First-principles data

Crystal; Space group; Case; Functional; Volume [Å³ per atom]; experiment
In₂AlP₂As; I-4m2; -; r2SCAN; 24.6; -
InN; F-43m; -2.4% uniaxial strain along [111]; GFN1-xTB (tight binding); 17.2; unstrained InN (P63mc): volume 15.39 Å³/atom (diffraction)